Computed values

PBEsol run on GaAlAsSb [Pmm2], at 1.5 GPa finished: volume = 25.2 Å^3/atom
PBEsol run on rhombohedral HfMgO3 [R3c] finished: volume = 11.3 Å^3/atom
LDA run on Ag2Al2SSe3 [C2], +3.6% uniaxial strain along [100] finished: volume = 22.7 Å^3/atom
r2SCAN run on orthorhombic AlAgSeS [I2_12_12_1] finished: volume = 22.8 Å^3/atom
PET-MAD-S 1.6 (machine-learned potential) run on RbAgGaF5 [Pmmm] finished: volume = 16.5 Å^3/atom
PET-MAD-S 1.6+D3(BJ) (machine-learned potential) run on rhombohedral HfSrF6 [R-3m] finished: volume = 13.9 Å^3/atom; vs expt.: HfSrF6 (P21/c): volume 15.94 Å³/atom (293 K, diffraction)
PBEsol run on rhombohedral Al4CoIr2 [R-3m] finished: volume = 14.2 Å^3/atom
EAM (force field) run on Ti2Ag3 [C2/m] finished: volume = 17.6 Å^3/atom
r2SCAN run on tetragonal CrBa2O4 [I4/mmm] finished: volume = 14.7 Å^3/atom; vs expt.: CrBa2O4 (Pna21): volume 16.76 Å³/atom (diffraction)
PBEsol run on tetragonal Ti3HfGe2 [I4mm] finished: volume = 16.5 Å^3/atom
HSE06 run on trigonal Ga2SrGe2 [P-3m1] finished: volume = 23.4 Å^3/atom
rSCAN run on Ni3PdC [Pm-3m] finished: volume = 10.7 Å^3/atom
HSE06 run on Ag2CaSnCl6 [R3] finished: volume = 27.2 Å^3/atom
vdW-DF3-opt1 run on Sc2RuPt [P4/mmm] finished: volume = 16.6 Å^3/atom
r2SCAN run on cubic IrRuMnNb [F-43m], (111) biaxial strain, ε = +1% finished: volume = 15.2 Å^3/atom
PBEsol run on In4NPAs2 [I-4] finished: volume = 23.7 Å^3/atom